C6H9BBr3P (P21/c): calculated and measured properties

Volume. Calculations give 13.63 Å³/atom with r2SCAN+rVV10. Experiment gives 14.34 Å³/atom (143 K, diffraction).